Calculated properties

Crystal & Space group & Case & Method & Remark & Result & experiment \\
\hline
Ta$_{5}$ZrN$_{6}$ & C2/m, no. 12 & - & optB88-vdW & - & DOS within ~0.4 eV of E$_{F}$ 0.402 states/eV per atom & - \\
Ge$_{2}$S$_{2}$SeTe & P3m1, no. 156 & - & vdW-DF-cx & - & DOS within ~0.2 eV of E$_{F}$ 0.407 states/eV per atom & - \\
VTa$_{2}$Sc & Pmm2, no. 25 & - & PBE & - & density ρ 10.42 g/cc; average nearest-neighbor distance 2.815 Å; a 3.356 Å; b-axis lattice constant 4.549 Å; lattice constant c 4.778 Å; ⟨d⟩ from the Ta site to its 12 NNs 2.987 Å & - \\
Cu$_{4}$Ag$_{2}$Ni & I4mm, no. 107 & under 4 GPa & PBEsol & - & volume change -2.425 % & - \\
K$_{2}$IBr & P4/mmm, no. 123 & - & revPBE & - & reciprocal of the direction-averaged inverse hole effective mass 1.178 m₀ & - \\
In3Al3PAs5 & P3m1 & - & PET-OMat-S+D3(BJ) (machine-learned potential) & - & G$_{VRH}$ 30.72 GPa; isotropic Young's modulus in the Voigt–Reuss–Hill (VRH) scheme 79.36 GPa; elastic tensor component C$_{11}$ 109.2 GPa; elastic tensor component C$_{12}$ 42.44 GPa; elastic tensor component C$_{13}$ 36.58 GPa; elastic tensor component C$_{33}$ 122.6 GPa & - \\
orthorhombic platinum silicide & - & - & PBEsol & - & maximum first-shell Pt–neighbour separation r$_{max}$ 2.902 Å & - \\
Al$_{3}$Ga$_{5}$As$_{4}$Sb$_{4}$ & Cm, no. 8 & uniaxially strained by +1% along [100] & SevenNet-l3i5 (machine-learned potential) & - & cell volume per atom 27 Å^3/atom & - \\
Ba2H3NO6 & P-62m & +2.4% biaxial strain in the (0001) plane & LDA & - & calculated minimum direct band gap 2.714 eV & - \\
Zr7Co6 & R-3m & on the lattice of Nb7Co6 & PBEsol & - & average nearest-neighbor distance 2.527 Å; average distance from the Zr site to its first coordination shell 2.814 Å & - \\
CuO & P4/nmm & - & rev-vdW-DF2 & - & cell volume per atom 12 Å^3/atom & CuO (C2/c): volume 10.13 Å³/atom (diffraction) \\
Bi$_{2}$LaO$_{4}$Cl & P4/mmm, no. 123 & - & PBE+U & - & cell volume per atom 18 Å^3/atom & - \\
Heusler Ni$_{2}$MnSb & - & - & PBE & - & DOS within ~0.2 eV of E$_{F}$ 0.581 states/eV per atom; mean Fermi velocity ⟨v$_{F}$⟩ 4.334 10⁵ m/s; spin polarization P close to the Fermi level -10.80 %; largest on-site spin moment 3.569 Bohr magnetons & - \\
CoMnSc & Imma, no. 74 & - & optB88-vdW & not the ground state & DOS within ~0.2 eV of E$_{F}$ 0.930 states/eV per atom; spin polarization P close to the Fermi level 8.51 %; largest on-site spin moment 0.880 Bohr magnetons & - \\
Fe$_{2}$Th & Fd$\bar{3}$m, no. 227 & under 9 GPa & LDA (VWN) & - & DOS within ~0.2 eV of E$_{F}$ 1.453 states/eV per atom; spin polarization P close to the Fermi level -50.84 %; largest on-site spin moment 1.575 Bohr magnetons & - \\
VSiC2 & P-4m2 & - & r2SCAN & - & net magnetic moment μ 0.2 Bohr magnetons per atom & - \\
4H-tin disulfide & - & - & LDA & - & cell volume per atom 22 Å^3/atom & - \\
TaPtS4 & P2/m & - & PBE+D3(BJ) & - & E$_{form}$ -0.7 eV per atom & - \\
TiHfSr$_{2}$O$_{6}$ & Pmm2, no. 25 & uniaxially strained by +2.25% along [100] & MACE-MPA-0 (machine-learned potential) & - & cell volume per atom 14 Å^3/atom & - \\
Al$_{2}$CS & R3m, no. 160 & uniaxially strained by +1% along [1$\bar{1}$00] & PBEsol & - & energy relative to the unstrained structure 0.901 meV/atom; σ (uniaxial, tension positive) 1.887 GPa & - \\
Al$_{3}$CdNi$_{12}$ & P4/mmm, no. 123 & - & PBE & - & cell volume per atom 12 Å^3/atom & - \\
Zn$_{2}$MgSe$_{3}$ & P3m1, no. 156 & - & revPBE & - & effective mass of electrons 0.14 m₀ & - \\
SnSiTe & - & 2D sheet & r2SCAN & doubtful & work function φ 5.0 eV & - \\
GaInLa & P$\bar{6}$m2, no. 187 & - & SevenNet-0 (machine-learned potential) & - & cell volume per atom 27 Å^3/atom & - \\
EuGe2-type calcium disilicide & P$\bar{3}$m1, no. 164 & -0.75% biaxial strain parallel to (11$\bar{2}$0) & LDA & - & cell volume per atom 20 Å^3/atom & unstrained CaSi2 (P-3m1): volume 22.25 Å³/atom (diffraction) \\
AlGaInAs$_{3}$ & Imm2, no. 44 & - & PBE & - & calculated energy band gap 0.3 eV & - \\
MoRe$_{2}$O$_{9}$ & P4/mmm, no. 123 & +1.2% biaxial strain parallel to (001) & PET-MAD-S 1.6 (machine-learned potential) & - & cell volume per atom 14 Å^3/atom & - \\
vacancy-ordered double perovskite cesium tellurium chloride & - & - & GLLB-SC & - & effective mass of electrons 0.75 m₀ & - \\
GaIn$_{3}$N$_{4}$ & P3m1, no. 156 & - & PET-OMAD-S (machine-learned potential) & - & cell volume per atom 15 Å^3/atom & - \\
Pt7Cu & Fm-3m & - & PET-OMat-S (machine-learned potential) & - & bulk modulus B 216 GPa & - \\
Y3Ni6Al2 & Im-3m & - & PBE & - & net magnetic moment μ 0.0 Bohr magnetons per atom & - \\
Co$_{3}$SeGe$_{2}$S & R3m, no. 160 & at the lattice parameters of Co$_{3}$SeSn$_{2}$S & LDA & - & DOS within ~0.2 eV of E$_{F}$ 0.781 states/eV per atom; largest on-site spin moment 0.000 Bohr magnetons & - \\